Calculated properties

Ru2Si4Zr3 (space group C2/m)
functional: r2SCAN
DOS near E_F (about ±0.2 eV): 0.449 states/eV per atom

Ge2InMg3Pd2Ru (space group Amm2)
functional: PET-MAD-S 1.6 (machine-learned potential)
G_VRH: 43.88 GPa
Young's modulus (Voigt–Reuss–Hill average): 113.9 GPa
Hill-averaged Poisson ratio: 0.298
polycrystalline longitudinal sound velocity: 4.623 km s⁻¹
polycrystalline transverse sound velocity: 2.481 km s⁻¹
elastic-constant Debye temperature T_D: 322.4 K

Cu2Pd3 (space group R-3m)
functional: EAM (force field)
single-crystal elastic constant C44: 36.56 GPa
Hill-averaged Poisson ratio: 0.383
polycrystalline longitudinal sound velocity: 4.558 km s⁻¹
polycrystalline transverse sound velocity: 1.982 km s⁻¹
elastic-constant Debye temperature T_D: 277.7 K

MoSSe3Sn (space group Cm)
functional: PBEsol+DMFT
theoretical E_gap: 0.0 eV

C10H4N2S2 (space group P2_1/c)
functional: r²SCAN+D4
effective mass of electrons: 2.56 m_e

Cr3W6Re2 (space group C2/m)
functional: PET-OMat-S (machine-learned potential)
remark: without LO-TO splitting
highest Γ-point phonon frequency: 249 cm-1

AuBa2CoN (space group P4/mmm), biaxial ε_∥ = +1%, (001) plane
functional: r2SCAN
DOS near E_F (about ±0.2 eV): 0.457 states/eV per atom
mean in-plane stress σ_∥ (positive = tensile): 1.320 GPa

Bi2GeS7Sb2 (space group P-3m1)
functional: LDA
remark: doubtful: the gap is so narrow that the bands may be crossed or inverted
theoretical smallest valence-to-conduction band gap at the same k-point: 0.064 eV

Ir8Ni3 (space group C2/m)
functional: SOGGA11
theoretical E_gap: 0.0 eV

SrPtCuGa2 (space group P4/nmm), +1% biaxial strain in the (001) plane
functional: r2SCAN
remark: doubtful
DOS near E_F (about ±0.2 eV): 0.456 states/eV per atom

In4MgMnSe8 (space group R3m)
functional: HSE06
remark: not the ground state; doubtful: it includes the strain energy of another functional's geometry
ΔH_f: -0.8 eV atom⁻¹

CoCr3 (space group Pm-3n), -1.6% uniaxial strain parallel to [001]
functional: HSE06
theoretical E_gap: 0.0 eV

Cd3S3TeZn (space group P3m1), -2% uniaxial strain parallel to [11-20]
functional: r2SCAN
mean atomic volume: 26 Å^3/atom

C6H4INO2 (space group P-1), at 1.5 GPa
functional: r²SCAN+D3(BJ)
mean atomic volume: 11 Å^3/atom

Cu2GeHgSe3Te (space group Cm)
functional: PET-MAD-S 1.6 (machine-learned potential)
mean atomic volume: 25 Å^3/atom

AlCo2Zr (space group Pm-3m)
functional: MS0
total magnetic moment per atom: 0.4 μB/atom
experimental value: AlCo2Zr (L2_1, Fm-3m): saturation moment per atom 0.152 μB

Ru2IrCo3Ni2 (space group Pmmm), +1.5% biaxial strain in the (001) plane
functional: r²SCAN+rVV10
DOS near E_F (about ±0.2 eV): 0.858 states/eV per atom
spin polarization near the Fermi level: 10.95 %
maximum spin magnetic moment on a single atom: 1.952 μ_B

Ga2B2NAs3 (space group Amm2)
functional: optB88-vdW
mean atomic volume: 16 Å^3/atom

Al4As4Bi3In3 (space group R3m), at p = 2 GPa
functional: PET-OMat-S (machine-learned potential)
mean atomic volume: 29 Å^3/atom

InSeBr (space group P63mc)
functional: RPA@r²SCAN
ΔH_f: -0.9 eV atom⁻¹

Cs2MnF6 (space group P-3m1)
functional: TASK
maximum spin magnetic moment on a single atom: 2.976 μ_B

AlAs2Ba4InSn2 (space group Pm)
functional: r2SCAN
remark: doubtful: the gap is so narrow that the bands may be crossed or inverted
theoretical smallest valence-to-conduction band gap at the same k-point: 0.358 eV

Ge2Sn3 (space group Cm), under +3.6% shear between [100] and [010]
functional: PBEsol
DOS near E_F (about ±0.2 eV): 0.437 states/eV per atom
strain-induced change in total energy: 2.034 meV/atom
shear component of the stress tensor: 0.762 GPa

CdCu2Se4Si (space group Ama2)
functional: PBEsol
remark: without LO-TO splitting
highest Γ-point phonon frequency: 366 cm-1

AgMg2SiSr (space group I4mm)
functional: PBEsol
mean atomic volume: 23 Å^3/atom

CdClO2Sb (space group C2/m)
functional: r2SCAN
theoretical smallest valence-to-conduction band gap at the same k-point: 2.378 eV

zinc-blende GaN (space group F-43m), +0.8% uniaxial strain along [110]
functional: PET-OMat-S+D3(BJ) (machine-learned potential)
mean atomic volume: 12 Å^3/atom
experimental value: unstrained GaN (P63mc): volume 11.52 Å³/atom (diffraction)

4H-silicon carbide
functional: MS2
effective mass of electrons: 0.35 m_e
experimental value: electron mass 0.36 m_e (4H, 300 K)

AgCuInY (space group F-43m)
functional: HSE06
DOS near E_F (about ±0.2 eV): 0.247 states/eV per atom
mean carrier speed at the Fermi energy: 9.135 10⁵ m/s

ScTaFeGe2 (space group C2/m)
functional: GAM
ΔH_f: -0.2 eV atom⁻¹

C11H15CuCl2N2O2 (space group P1), at 4 GPa
functional: r²SCAN+D3(BJ)
mean atomic volume: 8 Å^3/atom

Cl4Rb2S (space group I4/mmm)
functional: HSE06
theoretical smallest valence-to-conduction band gap at the same k-point: 3.740 eV
G_VRH: 5.94 GPa
Young's modulus (Voigt–Reuss–Hill average): 15.06 GPa
single-crystal elastic constant C11: 18.40 GPa
single-crystal elastic constant C12: 5.75 GPa
single-crystal elastic constant C13: 7.00 GPa